- V/N co-substituted anatase TiO2 with 1 V on the Ti sublattice and 1 N on the O sublattice per 16 f.u., most stable configuration found, fully relaxed, Pm symmetry, ideal anatase axes, a ≤ b: DFT (PBEsol) (remark: not checked against measurements) cell length a 3.760 Å, b-axis length 3.794 Å, lattice parameter c 9.496 Å, V/Z 33.86 Å3, largest departure of a unit-cell angle from 90° 0.2 °
- (B + Ta)-doped rutile TiO2 (16-f.u. cell, Ti sites substituted with 1 B and 1 Ta), minimum-energy configuration among those examined, no residual stress, sp. gr. P1, rutile parent-cell axes (a ≤ b): r2SCAN+rVV10 (remark: not checked against measurements; the rutile cell can't hold a distortion that may lower it) cell length a 4.589 Å, b-axis length 4.627 Å, lattice parameter c 2.944 Å, V/Z 31.25 Å3, largest departure of a unit-cell angle from 90° 0.2 °
- strontium and titanium co-doped AlN, rocksalt phase, at 12.5% and 12.5% of the cation sites, respectively, cell and ions relaxed to zero stress, single Al36Sr6Ti6N48 SQS cell: DFT-LDA (remark: not checked against measurements) a-axis lattice parameter 4.261 Å
- Li-Y co-doped h-BN-like ZnO (4.17% Li, 4.17% Y of cation sites), constrained to be planar, cell and ions relaxed to zero stress, single Zn44Li2Y2O48 SQS cell: r2SCAN+rVV10 (remark: not checked against measurements) a-axis lattice parameter 3.430 Å, lattice constant c 4.471 Å
- zinc blende GaN co-doped with 4.17% Be and 4.17% Ti on the cation sites, cell and ions relaxed to zero stress, single Ga44Be2Ti2N48 SQS cell: DFT-LDA (remark: not checked against measurements) a-axis lattice parameter 4.441 Å
- CaAg2 (space group #74): DFT (PBEsol) a-axis length 4.6464 Å, cell length b 7.1549 Å, lattice parameter c 8.0455 Å; vs experiment: a = 4.68, b = 7.26, c = 8.14 Å (diffraction, on the paper's own axes)
- zinc blende ZnO with S on 8.33% of the anion sites, stress-free, Zn48O44S4 cell: DFT (r2SCAN) (remark: not checked against measurements) a-axis lattice parameter 4.617 Å
- vacancy-compensated Ce-doped zinc-blende ZnO (Ce on 4.17% and vacancies on 4.17% of cation sites), cell and ions relaxed to zero stress, single Zn44Ce2O48 SQS cell: DFT (r2SCAN) (remark: not checked against measurements) a-axis lattice parameter 4.557 Å
- zinc blende GaN co-doped with 12.5% Li and 12.5% P on the cation sites, cell and ions relaxed to zero stress, single Ga36Li6P6N48 SQS cell: r2SCAN+rVV10 (remark: not checked against measurements) a-axis lattice parameter 4.434 Å
- vacancy-compensated In-doped zinc-blende ZnO (In on 8.33% and vacancies on 4.17% of cation sites), cell and ions relaxed to zero stress, single Zn42In4O48 SQS cell: DFT (PBEsol) (remark: not checked against measurements) a-axis lattice parameter 4.564 Å
- Ca-Zr co-doped h-BN-like Al0.75Sc0.25N (8.33% Ca, 8.33% Zr of cation sites), constrained to be planar, cell and ions relaxed to zero stress, single Al28Sc12Zr4Ca4N48 SQS cell: DFT-LDA (remark: not checked against measurements) a-axis lattice parameter 3.469 Å, lattice constant c 4.321 Å
- rutile TiO2 with 1 Al for Ti and 1 interstitial H in 8 formula units, lowest arrangement found, (101) film clamped to the lattice of RuO2, space group P1, the ideal rutile cell's axes: DFT-LDA (remark: not checked against measurements; for one orientation of the dopants; the film keeps a shear from its dopants' order) cell length a 4.637 Å, b-axis length 4.357 Å, lattice parameter c 2.921 Å
- zinc blende ZnO with La on 8.33% of the cation sites and compensating vacancies on 4.17% of the cation sites, stress-free, one quasi-random Zn42La4O48 cell: DFT-LDA (remark: not checked against measurements) a-axis lattice parameter 4.538 Å